## hexagonal TeZr (P$\bar{6}$m2), -2.4% uniaxial strain along [0001]
DFT (PBE) results
cell volume per atom: 24.0 Å³ per atom
expt.: unstrained TeZr (P-6m2): volume = 23.68 Å³/atom (diffraction)

## hexagonal NaNbSe$_2$ (P6$_3$/mmc)
DFT-LDA results
cell volume per atom: 19.4 Å³ per atom
expt.: volume = 20.10 Å³/atom (diffraction)

## rhombohedral As$_2$GeMg (R$\bar{3}$m)
SevenNet-l3i5 (machine-learned potential) results
cell volume per atom: 20.4 Å³ per atom

## Mo, +1.6% biaxial strain in the (001) plane
DFT (PBEsol) results
cell volume per atom: 15.7 Å³ per atom
expt.: unstrained Mo (Im-3m): volume = 15.57 Å³/atom (diffraction)

## tetragonal CGe$_2$Si (P$\bar{4}$m2), -3% uniaxial strain along [001]
PET-MAD-S 1.6 (machine-learned potential) results
cell volume per atom: 16.2 Å³ per atom

## CsCl-type HfRu
DFT (PBEsol) results
cell volume per atom: 16.4 Å³ per atom
expt.: volume = 16.90 Å³/atom (diffraction)

## rock-salt ClTl (Fm$\bar{3}$m)
DFT (PBEsol) results
cell volume per atom: 31.7 Å³ per atom
expt.: ClTl (Pm-3m): volume = 29.68 Å³/atom (diffraction)

## fcc Ir (Fm-3m), at 2.5 GPa
r2SCAN meta-GGA results
cell volume per atom: 14.1 Å³ per atom
expt.: Ir (Fm-3m) at ambient pressure: volume = 14.15 Å³/atom (diffraction)

## fluorite-type F$_2$Hg
optB88-vdW results
cell volume per atom: 14.7 Å³ per atom
expt.: volume = 14.17 Å³/atom (diffraction)

## cubic Ag$_2$O (Pn$\bar{3}$m)
DFT (PBEsol) results
cell volume per atom: 17.3 Å³ per atom
expt.: volume = 17.50 Å³/atom (diffraction)

## OZn, +1.2% biaxial strain in the (0001) plane
Tersoff (force field) results
cell volume per atom: 11.9 Å³ per atom
expt.: unstrained OZn (P63mc): volume = 11.80 Å³/atom (diffraction)

## CSnTi$_2$ MAX phase (P6$_3$/mmc)
DFT (PBE) results
cell volume per atom: 15.1 Å³ per atom